Computed values

According to HSE12, the (11-20) surface of FeCo6Pd in P3m1 (5.0 Å film) (remark: doubtful: the run may have ended in a false, metastable or unconverged electronic or spin state) has a work function of 4.28 eV. At the DFT (PBEsol) level, a (001)-oriented film of ScGaAl (ca. 8 Å thick, in the ordered crystal's own setting, outermost Ga sites occupied by Cd) shows a density of states within about 0.2 eV of the Fermi level of 0.866 states/eV per atom. At the GW (G0W0@HSE06) level, HP2-silicon disulfide in P2$_1$/c shows a calculated widest gap near the Fermi level of 4.465 eV and a calculated gap between filled and empty levels of 4.465 eV. At the DD-r2SCANH level, Nb substituting for Mg in wurtzite MgTe in P63mc (1 in 24) shows a calculated gap between filled and empty levels of 1.939 eV, a net spin moment of the cell of 3 μB and a largest spin moment on one atom of 2.061 μB. According to SevenNet-0 (machine-learned potential), LaSeO3F in P-1 has a bulk modulus of 41 GPa. According to r2SCAN meta-GGA, Cr$_8$Rh in I4/mmm has a volume of 11.7 Å³/atom. According to DFT (PBEsol), Zr$_3$Ir$_2$AuAl$_3$ in P-62m has a formation energy of -0.83 eV/atom. At the optPBE-vdW level, the (101) surface of RhCu5 in P4/mmm (10.0 Å film) (remark: doubtful: it includes the strain energy of another functional's geometry) shows a surface energy of 1.64 J/m2. At the DFT (PBEsol) level, Ti3Cu in P4/mmm (remark: doubtful: the average over energy may be far from the value at the Fermi level itself, and can even change the other way) shows a density of states within about 0.4 eV of the Fermi level of 1.002 states/eV per atom. According to TASK, a neutral In monovacancy in Ba$_2$InGa$_3$ in Fmmm (24-atom supercell) has a density of states within about 0.4 eV of the Fermi level of 0.435 states/eV per atom. At the r2SCAN meta-GGA level, the (001) surface of CsPO2H2 in Pnma (11.9 Å film) shows an ionization energy of 5.69 eV. According to DFT (PBEsol), Li2O in Fm-3m has a volume of 8.0 Å³/atom. When Li2O (Fm-3m) is measured, the volume is 8.18 Å³/atom (diffraction). According to r2SCAN+rVV10, the (11-20) surface of Cd2Zn3STe4 in R3m (8.6 Å film) has an electron affinity of 3.60 eV. At the r2SCAN meta-GGA level, MoW2O8 in Amm2 shows a lattice constant a of 3.779 Å, a lattice constant b of 6.523 Å and a lattice constant c of 10.17 Å. At the DFT (PBEsol) level, the (110) surface of β-rubidium silanide (film 14.0 angstroms in thickness) shows an ionization energy of 4.05 eV. According to r2SCAN meta-GGA, Cd substituting for Ga (site 2 of 2) in ScGa2N3 in Cmc21 (1 in 8) has a calculated widest gap near the Fermi level of 2.396 eV and a calculated gap between filled and empty levels of 0.000 eV. According to DFT (PBEsol), Co-site Fe in LaRh$_2$CoB in P2/m (on 1 of 6 sublattice sites) has a lattice constant a of 4.062 Å, a lattice constant b of 4.213 Å, a lattice constant c of 4.213 Å, a mean distance from the doped site to its 2 nearest neighbours of 2.057 Å and a change in volume per atom of 0.273 %. At the r2SCAN+SOC level, Rh-site Zn in Ti$_2$Rh in I4/mmm (on 1 of 9 sublattice sites) (remark: doubtful: it includes the strain energy of another functional's geometry) shows a substitution energy of 1.72 eV. At the r2SCAN meta-GGA level, Ag substituting for Al in γ-TiAl in P4/mmm (1 in 16) shows a substitution energy of 1.07 eV. At the mTASK level, a 2D sheet of Pt$_2$Se$_3$Te in C2/m (3L) shows an ionization energy of 4.53 eV. According to SevenNet-0 (machine-learned potential), RhCo$_2$Ni in P3m1 has a bulk modulus of 220 GPa. According to r2SCAN+rVV10, a neutral Pd monovacancy in CaPd$_2$Sn in P6$_3$/mmc (32-atom supercell) has a density of states within about 0.4 eV of the Fermi level of 0.485 states/eV per atom. At the MS1 level, Li$_2$Mn$_2$TiSe$_6$ in P-31m shows a density of states within about 0.4 eV of the Fermi level of 0.363 states/eV per atom, a spin polarisation near the Fermi level of 93.15 % and a largest spin moment on one atom of 3.926 μB. At the PET-MAD-S 1.6 (machine-learned potential) level, LaPd5Ge2 in C2/m shows a volume of 17.7 Å³/atom.